DFT results

| Crystal | Symmetry | Functional | Remark | Volume [Å³/atom] | expt. |
|---|---|---|---|---|---|
| In₂Al₃GaAs₄Sb₂ | P1 | r2SCAN | - | 27 | - |
| Mg₂RhAu | Fm3̄m | PET-OMAD-S (machine-learned potential) | - | 16 | - |
| Y₂NiPdSi | Cm | PBEsol | - | 18 | - |
| HfZr₂Fe₂Co₇ | C2 | PBEsol | - | 13 | - |
| ordered Mg₀.₅Hg₀.₂₅Zn₀.₂₅S | I4̄2m | PET-OMat-S+D3(BJ) (machine-learned potential) | - | 22 | - |
| RhPtPd4 | C2/m | PET-MAD-S 1.6 (machine-learned potential) | - | 15 | - |
| Y2Fe2Ga | P2/m | r²SCAN+rVV10 | - | 19 | - |
| CaRu₂BSn₂ | P4/mmm | HSE06 | - | 18 | - |
| NbW₅CN₅ | Pm | HSE06 | - | 10 | - |
| Pt4CuAgGa2 | Cmmm | r2SCAN | - | 15 | - |
| CoNiPt₂ | P1̄ | SevenNet-l3i5 (machine-learned potential) | - | 13 | - |
| IrIn₃ | Cmcm | PET-OMAD-S (machine-learned potential) | - | 20 | - |
| Pd₈In | I4/mmm | HSE06 | - | 15 | - |
| strontium thiogallate (SrGa₂S₄) | I422 | PBEsol+D3(BJ) | - | 22 | - |
| Sr₄PoS₃ | Pm3̄m | r2SCAN | - | 31 | - |
| Nb2Ir2GaSb | I-42d | HSE06 | - | 19 | - |
| Ba₂Sr₂HfSnS₈ | Pm | r2SCAN | - | 29 | - |
| Fe₃Pt₂Ni | P4/mmm | PET-OMat-S (machine-learned potential) | - | 13 | - |
| Ti₄Ir₃ | P1̄ | MACE-MPA-0 (machine-learned potential) | doubtful | 15 | - |
| Pd3CuGa2 | Ibam | r2SCAN | - | 15 | - |
| Cs₃PS₃ | R3m | SevenNet-0 (machine-learned potential) | - | 38 | - |
| Hf₂BiSb₅ | Cm | PBEsol | - | 25 | - |
| SrPd2InSn | P4/nmm | SevenNet-l3i5 (machine-learned potential) | - | 24 | - |
| Ta2Co | I4/mcm | PBEsol | - | 15 | volume = 15.49 Å³/atom (diffraction) |